When Mo3Ru6Co [P3m1] is calculated with PET-OMat-S (machine-learned potential), the volume per atom is 14.2 Å³ per atom.
When SrCaW2O8 [I-4] (at 15 GPa) is calculated with r2SCAN+SOC, the volume per atom is 12.0 Å³ per atom.
Experiment gives BaTiO3 (R3m) a volume of 12.84 Å³/atom (diffraction). When rhombohedral BaTiO$_3$ [R3m] is calculated with PET-OMat-S (machine-learned potential), the volume per atom is 13.6 Å³ per atom.
When tetragonal SnPbSi$_6$ [P$\bar{4}$2m] is calculated with SevenNet-l3i5 (machine-learned potential), the volume per atom is 25.1 Å³ per atom.
We ran PET-MAD-S 1.6 (machine-learned potential) on orthorhombic MgZnO$_2$ [Pmc2$_1$] and found that its volume per atom is 11.8 Å³ per atom.
Experimentally, Fe3Si (Fm-3m) has a volume of 11.34 Å³/atom (diffraction). When cubic Fe$_3$Si [Pm$\bar{3}$m] is calculated with vdW-DF-C09, the volume per atom is 11.1 Å³ per atom.
In experiments on unstrained MnSe (P63mc), the volume is 24.70 Å³/atom (diffraction). We ran DFT (LDA) on MnSe [I-4m2] (-1% biaxial strain in the (110) plane) and found that its volume per atom is 21.4 Å³ per atom.
We ran RPBE on Cd2ZnS2Se [P3m1] (+3.6% uniaxial strain along [11-20]) and found that its volume per atom is 26.4 Å³ per atom.
When trigonal GaAl$_2$Sb$_3$ [P3m1] ((10$\bar{1}$0) plane strained biaxially by +2.4%) is calculated with DFT-PBEsol, the volume per atom is 30.0 Å³ per atom.
When orthorhombic HfNb$_3$Si$_4$ [Pmmm] is calculated with PET-MAD-S 1.6 (machine-learned potential), the volume per atom is 16.2 Å³ per atom.
We ran PBE+D3(BJ) on monoclinic Mo$_4$S$_6$SeTe [Pm] and found that its volume per atom is 18.4 Å³ per atom.
As measured, PbTe (Fm-3m) has a volume of 33.90 Å³/atom (diffraction). When rock-salt PbTe [Fm-3m] is calculated with DFT-PBEsol, the volume per atom is 33.3 Å³ per atom.
We ran MACE-MPA-0 (machine-learned potential) on orthorhombic Sn$_3$SiO$_8$ [Cmmm] ((100) plane strained biaxially by +1%) and found that its volume per atom is 11.5 Å³ per atom.
We ran GFN1-xTB (tight binding) on Co4GeSi3 [R3] (-1.5% biaxial strain in the (0001) plane) and found that its volume per atom is 11.4 Å³ per atom.
When trigonal Ga$_4$N$_3$P [P3m1] ((10$\bar{1}$0) plane strained biaxially by -3%) is calculated with PET-OMat-S (machine-learned potential), the volume per atom is 13.2 Å³ per atom.
When monoclinic Hf$_5$Nb$_3$N$_8$ [P2/m] (uniaxial strain ∥ [100]: -1%) is calculated with PET-OMAD-S (machine-learned potential), the volume per atom is 11.0 Å³ per atom.
We ran LAK on tetragonal LaBiTi$_2$O$_6$ [P4/mmm] and found that its volume per atom is 12.8 Å³ per atom.
We ran DFT (LDA) on monoclinic InSc$_3$O$_6$ [Cm] and found that its volume per atom is 11.9 Å³ per atom.
When rhombohedral BiP [R3m] is calculated with DFT (r2SCAN), the volume per atom is 26.0 Å³ per atom.
When hexagonal Mg$_2$LaNi$_6$Cu$_3$ [P6$_3$/mmc] is calculated with DFT-PBE, the volume per atom is 14.1 Å³ per atom.
Measurements on unstrained CsAuTe (Pmma) find a volume of 39.55 Å³/atom (diffraction). We ran PET-OMat-S+D3(BJ) (machine-learned potential) on CsAuTe [Pmma] (-2.4% biaxial strain in the (001) plane) and found that its volume per atom is 38.5 Å³ per atom.
In the lab, unstrained AlH3 (Pnnm) shows a volume of 9.52 Å³/atom (293 K, diffraction). When AlH3 [R-3c] (-2.25% biaxial strain in the (10-10) plane) is calculated with DFT (r2SCAN), the volume per atom is 8.0 Å³ per atom.
When tetragonal Li$_2$MnGeO$_5$ [P4/nmm] is calculated with PBE+U, the volume per atom is 10.8 Å³ per atom.
Experimentally, unstrained SnTe (Fm-3m) has a volume of 31.45 Å³/atom (diffraction). When rock-salt SnTe ((001) plane strained biaxially by +2%) is calculated with LAK, the volume per atom is 36.3 Å³ per atom.